Computed values

compound	space group	case	functional	remark	volume [Å³ per atom]	experiment
ordered Hg0.125Zn0.875Se0.125Te0.875	#6	uniaxial [001] strain of -2%	PET-OMat-S (machine-learned potential)	-	29.3	-
AlGa2N4Y	#160	-	SevenNet-l3i5 (machine-learned potential)	-	10.6	-
TaRuCoAl	P4mm	+1.5% biaxial strain in the (001) plane	r²SCAN	-	14.1	-
NbO8SbSr4	#12	-	GGA-PBE	-	16.1	-
ordered Ge0.75Si0.25O2	#5	-	GGA-PBEsol	-	14.6	-
RuNiGe2	Pmn21	-	CHGNet 0.3.0 (machine-learned potential)	-	14.5	-
A15 PtV3	-	uniaxial [001] strain of +2%	GGA-PBE	-	14.1	unstrained PtV3 (Pm-3n): volume 13.89 Å³/atom (diffraction)
Pb2ZrSnO6	R3m	-	LDA	-	13.8	-
wurtzite ZnSe	P63mc	-	GGA-PBE	-	23.7	volume 22.39 Å³/atom (diffraction)
ordered In0.5Ga0.5Se	#187	-	PBE+D3	-	27.7	-
ordered Sn0.25Si0.75	#115	-	GGA-PBEsol	-	23.2	-
B3 aluminium antimonide	-	-	PET-OMat-S+D3(BJ) (machine-learned potential)	-	29.1	volume 28.86 Å³/atom (diffraction)
tungsten triselenide (WSe3)	#127	-	PET-OMAD-S (machine-learned potential)	-	35.0	-
CdHgTe2	R3m	+3% uniaxial strain along [0001]	GGA-PBEsol	-	34.6	-
goethite (FeHO2)	#62	-	MACE-MPA-0 (machine-learned potential)	-	9.1	volume 8.63 Å³/atom (273 K, diffraction)
AsBrMg2	#156	-	PBE+D3(BJ)	-	25.9	-
BiSbTe3	#160	uniaxial [1-100] strain of +2.25%	PBEsol+D3(BJ)	-	31.9	-
CrMoN2	#166	-	SevenNet-l3i5 (machine-learned potential)	not the ground state; doubtful: it relaxed to a cell whose proportions differ from the given one's by over 8%	9.3	-
CdZn3Se4	Amm2	-	PBE+D4	-	25.7	-
LiAgTa2O6	R3	-1.5% biaxial strain in the (0001) plane	GGA-PBEsol	-	11.2	-
rhombohedral BiAlO3	R3c	-	MACE-MPA-0 (machine-learned potential)	-	11.6	-
Ga6NaPd	#123	-	MS2	-	18.8	-
ordered CdSe0.5Te0.5	#160	-	GGA-PBE	-	32.7	-
Al3Cu2Rh	#42	-	MACE-MPA-0 (machine-learned potential)	-	14.1	-